LC-ωPBE gives Hg5SeTe4 (space group R3m) a theoretical E$_{gap}$ of 3.8 eV.
r2SCAN+rVV10 gives Sn$_2$ZrSe$_4$Te$_2$ (space group P3m1) a theoretical E$_{gap}$ of 0.0 eV.
PBEsol gives D022 TaPt3 (space group I4/mmm) a compression modulus of 295 GPa.
HSE06 gives aluminum tantalate (space group C2/c) (remark: doubtful) a V/N of 10 Å³/atom. In experiments on AlTaO4 (C2/m), the volume is 11.73 Å³/atom (diffraction).
MACE-MPA-0 (machine-learned potential) predicts that TaZr$_2$N$_3$ (space group Immm) has a V/N of 12 Å³/atom.
r2SCAN+SOC predicts that CuYTe2 (space group I-42d) has a V/N of 33 Å³/atom.
WC gives Na2PbCl4 (space group Cmmm) an orientationally averaged effective hole mass (harmonic average) of 1.744 m_e.
r2SCAN+SOC gives SnBaRb$_2$I$_6$ (space group R3) (remark: doubtful) an orientationally averaged effective hole mass (harmonic average) of 1.201 m_e.
HISS gives RuRh2Zn (space group I-4m2) a theoretical E$_{gap}$ of 0.0 eV.
r²SCAN predicts that GaCdAsS (space group R3m) (-1% biaxial strain in the (0001) plane) has a lattice strain perpendicular to the (0001) planes of 0.587 %.
PBEsol gives Ca2YAuO6 (space group Fm-3m) a V/N of 13 Å³/atom.
PET-MAD-S 1.6+D3(BJ) (machine-learned potential) gives InPCl$_6$ (space group P312) a V/N of 25 Å³/atom.
r2SCAN+D3(BJ)-ATM gives K2PdH6 (space group Fm-3m) a formation energy per atom of -0.3 eV atom⁻¹.
HSE06 predicts that CuAgCaSi$_2$ (space group I$\bar{4}$m2) (at 4.5 GPa) has a V/N of 17 Å³/atom.
PBEsol predicts that In$_2$Sc$_2$YN$_5$ (space group Cm) has a static dielectric constant of 51.
PBEsol predicts that TiRu3 (space group P63/mmc) has a ρ(300 K) of 39 μΩ·cm.
HSEsol predicts that Ru$_3$Nb$_5$ (space group P4/mmm) has a theoretical E$_{gap}$ of 0.0 eV.
optB86b-vdW gives Ti$_3$N$_2$ (space group R$\bar{3}$c) (on the lattice of Zr3N2) a mean density of states in a window of roughly ±0.2 eV centred on E$_F$ of 0.638 states/eV per atom.
PET-OMat-S+D3(BJ) (machine-learned potential) gives chalcopyrite magnesium germanium arsenide (at 3 GPa) (remark: without LO-TO splitting) an ω$_{max}$(Γ) of 319 cm⁻¹.
r²SCAN predicts that Ga$_2$Zn$_2$LuSr (space group P$\bar{3}$m1) has an out-of-plane (c-axis) ρλ product of 25.90 10⁻¹⁶ Ω m².
LDA predicts that AlCo$_2$Si (space group P4/mmm) has a mean density of states in a window of roughly ±0.4 eV centred on E$_F$ of 0.595 states/eV per atom, a spin polarisation in the vicinity of the Fermi level of 2.76 % and a highest spin moment of any atom of 0.474 Bohr magnetons.
vdW-DF3-opt2 gives GaAgC$_4$N$_4$ (space group P$\bar{4}$3m) a V/N of 23 Å³/atom.
PET-OMAD-S (machine-learned potential) predicts that PtSnSe$_4$ (space group Imma) has a formation energy per atom of -0.4 eV atom⁻¹.
r2SCAN+D3(BJ)-ATM gives GaCu$_2$ScO$_4$ (space group P$\bar{3}$m1) a static dielectric constant of 11.
r²SCAN predicts that Zn$_2$Rh$_3$Sb (space group P$\bar{3}$m1) (+3% uniaxial strain along [11-20]) has a lowest zone-center optical phonon frequency (negative if imaginary) of 89.25 cm⁻¹.
PET-MAD-S 1.6 (machine-learned potential) predicts that NbMoPt6Zn4 (space group I4/mmm) has a S-wave velocity of the polycrystalline material of 2.215 km/s and a Θ$_D$ (elastic) of 301.2 K.
PBEsol predicts that Zr6Cr3Ir2Pd (space group Cmmm) (remark: without LO-TO splitting) has an ω$_{max}$(Γ) of 243 cm⁻¹.
r2SCAN+SOC gives CuGe$_2$As$_3$ (space group Imm2) a mean density of states in a window of roughly ±0.2 eV centred on E$_F$ of 0.090 states/eV per atom.
r2SCAN+rVV10 predicts that InGa4P2As3 (space group R3m) (at 1 GPa) has a theoretical E$_{gap}$ of 1.0 eV.
BEEF-vdW predicts that rubidium (space group I4/mmm) has a mean density of states in a window of roughly ±0.2 eV centred on E$_F$ of 0.908 states/eV per atom, a mean magnitude of the group velocity on the Fermi surface of 7.412 10⁵ m/s and a total energy with respect to the body-centered cubic phase of -0.030 meV per atom.
HSE12s gives AlInScMg (space group Pmmm) a compression modulus of 69 GPa.
PET-MAD-S 1.6+D3(BJ) (machine-learned potential) gives β-vanadium pentoxide (+2.4% uniaxial strain along [100], other dimensions held) an energy difference ΔE with respect to the unstrained lattice of 2.539 meV per atom and a uniaxial stress (tension positive) of 2.652 GPa.